At the DFT-PBEsol level, the Hf-Ni-Pt compound HfNi<sub>4</sub>Pt (space group F-43m) shows a heat of formation of -0.53 eV per atom.
According to MACE-MPA-0 (machine-learned potential), nickel tin fluoride (NiSnF<sub>6</sub>) (space group R-3) (-2% uniaxial strain parallel to [0001]) has an atomic volume of 13.8 Å3/atom. As measured, unstrained NiSnF6 (R-3) has a volume of 13.18 Å³/atom (diffraction).
At the optB86b-vdW level, silver copper iron oxide (AgCuFe<sub>2</sub>O<sub>4</sub>) (space group P-6m2) shows a net spin moment of 0.25 Bohr magnetons per atom.
At the PBEsol+SOC level, the Ir-Ni compound Ir<sub>2</sub>Ni (space group P-3m1) shows a N(E) within ~0.4 eV of E<sub>F</sub> of 1.342 states/eV per atom, a largest on-site spin moment of 0.069 Bohr magnetons and a maximum on-site orbital magnetic moment (absolute value) of 0.008 Bohr magnetons.